Computed values

compound, symmetry, case, lab value, method, remark, result
Ti3Hf2C2N3, I4/mmm, -, -, LDA, -, N(E) within ~0.4 eV of EF 0.351 states/eV per atom
Al2O3, R-3, "neutral O self-interstitial, 40-atom supercell", "undoped Al2O3 (corundum (alpha), R-3c): optical gap 8.8 eV (300 K, optical spectroscopy)", PBE, -, calculated max. energy gap near EF 4.981 eV; calculated E_LUMO − E_HOMO 4.981 eV
EuTiO3, I4/mcm, -, "saturation moment per atom 1.346 μB (perovskite, slightly tetragonal at low temperature, powder, SQUID magnetometry)", LDA, -, magnetic moment 1.36 Bohr magnetons per atom
TiNiGe, Pnma, -, -, PBE, doubtful: it includes the strain energy of another functional's geometry, formation energy per atom -0.67 eV atom⁻¹
alpha-BiB3O6, C2, "neutral O-site vacancy (site 2 of 3), 30-atom supercell", undoped BiB3O6 (C2): band gap 4.55 eV (single crystal), HSE06@PBE, -, calculated max. energy gap near EF 3.929 eV; calculated E_LUMO − E_HOMO 3.929 eV
Ga4Se3S, P3m1, "neutral Se-site vacancy (site 1 of 3), 32-atom supercell", -, r²SCAN+D3(BJ), -, average outward breathing displacement of the defect's nearest neighbours -0.185 Å; displacement d_max of the most displaced host atom 0.191 Å
B6C3SeS2, -, sheet, -, HSE06, doubtful, ionisation energy 5.28 eV
HfZrCrN3, P3m1, "vanadium incorporated on the Cr sublattice, substituted fraction x = 1/6", -, r²SCAN+rVV10, -, N(E) within ~0.4 eV of EF 0.247 states/eV per atom; electron spin polarization in an energy window around EF -6.13 %; total magnetic moment per cell 0.120 μB; largest single-site spin moment (m_max) 2.223 μB
wurtzite InP, -, -, "InP (P63mc): band gap 1.42 eV (nanostructure, 300 K, photoluminescence)", PBE, -, calculated max. energy gap near EF 0.504 eV; calculated E_LUMO − E_HOMO 0.504 eV
KO3Br, R3m, "Na incorporated on the K sublattice, substituted fraction x = 1/7", -, LDA, -, substitution energy E_sub 0.77 eV
(100)-oriented InAl2PAs2 surface, I-4m2, 8.1 Å thick, -, LDA, doubtful: it includes the strain energy of another functional's geometry, E_surf 0.84 J m-2
(111)-oriented Fe surface, Fm-3m, 21.6 Å thick, -, PBE, doubtful, N(E) within ~0.2 eV of EF 1.776 states/eV per atom
GeSc2Te3S, Imm2, -, -, MACE-MPA-0 (machine-learned potential), -, mean atomic volume 27.8 Å³ per atom
Al3GaO6, Cm, "Zn incorporated on the Ga sublattice, substituted fraction x = 1/4", -, SevenNet-l3i5 (machine-learned potential), -, substitution energy E_sub 2.77 eV
CdTiO3, R32, -, "CdTiO3 (orthorhombic, Pnma): density 6.5 g/cm³ (298 K)", PBEsol, -, ρ 5.871 g/cc; average nearest-neighbor distance 2.008 Å; lattice parameter along the a axis 5.431 Å; cell parameter along the c axis 13.84 Å; average nearest-neighbor distance around Ti (CN = 6) 1.979 Å
Pb3Bi5SbTe12, -, freestanding sheet, -, PBEsol, doubtful: the cell and its end members may not have kept one structure, E_mix (reference: PbBi2Te4 and PbSb2Te4 sheets of the same type) -0.195 meV atom⁻¹
InGaSb2, P3m1, -, -, PBEsol, -, formation energy per atom -0.07 eV atom⁻¹
La2YNbO7, Ama2, -, -, MACE-MPA-0 (machine-learned potential), -, ω_max(Γ) of the simulation cell 802.8 cm^-1
TiSiC2, P3m1, "neutral C-site vacancy (next to 3 Si and 1 Ti), -1.5% biaxial strain in the (0001) plane of the ordered structure, 32-atom supercell", -, LDA, "doubtful: the moment doesn't fit the electron count, so bands are partly filled on this k-mesh", total magnetic moment per cell 0.592 μB; largest single-site spin moment (m_max) 0.137 μB
(11-20)-oriented MgGeN2 surface, R3m, 9.6 Å thick, "MgGeN2 (Pna21): band gap 4.28 eV (film, optical transmittance)", HSE06@PBE, -, calculated minimum direct band gap 1.932 eV
Sn2S3Te, R-3m, "P incorporated on the S sublattice, substituted fraction x = 1/12", -, r²SCAN, doubtful: it includes the strain energy of another functional's geometry, substitution energy E_sub 1.96 eV
HFeSe2, Pnnm, -, -, PBE, -, largest single-site spin moment (m_max) 0.794 μB
(010)-oriented Al2GeSiO7 surface, Cm, 11.8 Å thick, -, r²SCAN, -, ionisation energy 7.38 eV
CoFe, -, "(100) film, about 8 Å thick, with Pt for the outermost Fe", -, LDA, doubtful, electron spin polarization in an energy window around EF -71.33 %